Calculated properties

[r²SCAN] MoSi2C3 (space group Imm2): density of electronic states g(E) within roughly 0.2 eV on either side of the Fermi level = 0.394 states/eV per atom
[GGA-PBEsol] α-Co2Si, magnetic ordering: ferromagnetic: density of electronic states g(E) within roughly 0.4 eV on either side of the Fermi level = 1.013 states/eV per atom, spin polarization near E_F = -7.09 %, largest on-site spin moment = 0.332 μB
[PW91] SnSrTi2O6 (space group P4/mmm) (remark: doubtful: it includes the strain energy of another functional's geometry): enthalpy of formation = -2.70 eV atom⁻¹
[GGA-PBE] wurtzite InSb (space group P6_3mc): lowest ω_opt(Γ) (< 0 if imaginary) = 29.88 cm^-1
[MACE-MPA-0+D3(BJ) (machine-learned potential)] TiSn4S10 (space group P-3m1): enthalpy of formation = -0.70 eV atom⁻¹
[GGA-PBEsol] MnTe (space group P6_3/mmc): volume per atom = 21.1 A^3/atom; vs experiment: MnTe (Fm-3m): volume 26.73 Å³/atom (diffraction)
[PET-OMat-S (machine-learned potential)] L12 TaIr3 (space group Pm-3m): B_0 = 308 GPa
[r²SCAN] ordered Rb0.5K0.5H2N (space group Pm), -0.75% uniaxial deformation along [100]: volume per atom = 14.1 A^3/atom
[GGA-PBE] Au3Pd (space group Pmmn): volume per atom = 17.3 A^3/atom
[GGA-PBE] MnFe2Ni9 (space group P4/mmm): volume per atom = 11.2 A^3/atom
[WC] α-TeO2 (space group P41212), -3.6% uniaxial strain along [110]: conduction-band effective mass = 0.76 m0
[PET-MAD-S 1.6 (machine-learned potential)] tetragonal PbTiO3, biaxially strained by +3.6% in the (100) plane: energy relative to the unstrained structure = 11.39 meV per atom, average in-plane stress (tensile positive) = 3.618 GPa